compound	space group	case	functional	remark	result	lab value
Cs3BiTe3	Pnma	(110) facet	r2SCAN+rVV10	-	surface energy σ 0.24 J/m²	-
ZnGa2SiN4	I-42m	(110) facet	DFT (r2SCAN)	-	surface energy σ 2.16 J/m²	-
Mg2GaAlO5	Ima2	-	DFT (r2SCAN)	without LO-TO splitting	highest Γ-point phonon frequency 787 cm^-1	-
Li2BC	R3m	spin-orbit: if heavy	r2SCAN with the coupling to phonons	-	electronic heat capacity coefficient calculated with r2SCAN, after any correction for spin-orbit interaction 1.67 mJ/(mol K²)	-
SrC6F	P63/mmc	-	DFT (r2SCAN)	-	mean atomic volume 10.8 Å3/atom	-
thiospinel nickel cobalt sulfide	-	spin-orbit: if heavy	phonons alone in r2SCAN, at 300 K	-	phonon contribution to the electrical resistivity at 300 K at the r2SCAN level, with any spin-orbit coupling (SOC) correction included 45.31 μΩ-cm; electron MFP at 300 K (r²SCAN, incl. SOC correction if any) 6.0 nm	-
Y2Hg9Ge4F24	P-3	-	r2SCAN+D4, from the optical spectrum	-	conduction-electron plasma energy 2.60 eV	-
ZnTiO3 (zinc metatitanate)	R-3c	gap: G0W0	the Bethe-Salpeter equation (on r2SCAN's bands)	-	lowest singlet exciton binding energy from the Bethe–Salpeter equation 0.394 eV; E(first bright exciton) − E(S1) 125 meV; energy difference ΔE between the first non-dark singlet state and the lowest singlet state 125 meV; E(S1) − E(T1) 24.1 meV	-
Ge4Te3Se	Pm	-	r2SCAN+rVV10	-	formation enthalpy -0.05 eV atom⁻¹	-
KBaHgAs	F-43m	temperature: 300	r2SCAN+rVV10	-	lattice contribution to the c-axis thermal conductivity at 300 K from Boltzmann transport theory at the r2SCAN level 0.47 W/(m·K)	-
TiTaN2	P63/mmc	(10-12) facet	DFT-PBEsol	-	surface energy σ 2.14 J/m²	-
C14H3F4	P-6	-	DFT (r2SCAN)	-	formation enthalpy -0.54 eV atom⁻¹	-
BiFeO3 (bismuth ferrite)	Pna21	-	hybrid DFT (HSE06)	-	mean atomic volume 13.7 Å3/atom	BiFeO3 (R3c): volume 12.40 Å³/atom (10 K, diffraction)
BaCr2O4	Pmmn	-	r2SCAN+U	-	total magnetic moment per atom 0.00 μB/atom	-
LaBiTeO6	P212121	-	DFT (r2SCAN)	-	calculated density 7.07 g/cm³; cohesive energy of the solid 4.82 eV atom⁻¹	-
Na10CaPdSc4In2O16	P-1	-	r2SCAN+rVV10	-	total magnetic moment per atom 0.00 μB/atom	-
PtP2	R-3m	-	r2SCAN+D4	-	shear modulus G 68 GPa; modulus of elasticity in tension 179 GPa	-
RbTlGa2Te3	P2/m	(001) facet	r2SCAN+rVV10	-	surface energy σ 0.30 J/m²	-
Y4NiRh2Pd	R-3m	(11-20) surface, no spin	DFT-PBEsol	-	surface energy σ 1.25 J/m²	-
Rh3Sn2Bi	P-62m	-	DFT (r2SCAN)	-	energy above the convex hull of competing phases 13 meV/atom	-
Zr6Os2Ir	I4/mmm	-	r2SCAN, with independent particles	-	k_film(365 nm) 3.19; Re(ñ) of the film at 365 nm 2.95	-
CdZnAs4	Cc	-	hybrid DFT (HSE06)	-	calculated band gap 1.67 eV	-
Fe2IrAg4Au5	P4/mmm	-	DFT (r2SCAN)	-	total magnetic moment per atom 0.00 μB/atom	-
Ba2TiNbO6	Fm-3m	-	r2SCAN+rVV10	-	signed spin polarisation of the current (majority +, minority −) 0.00 %; rms electron velocity at the Fermi level 5.16 10⁵ m/s; minimum directional plasma frequency 3.48 eV; ρ0λ 21.0 10⁻¹⁶ Ω m²; (ρλ)_min (best transport axis) 21.0 10⁻¹⁶ Ω m²; resistivity–mean free path product along the least favorable axis 21.0 10⁻¹⁶ Ω m²	-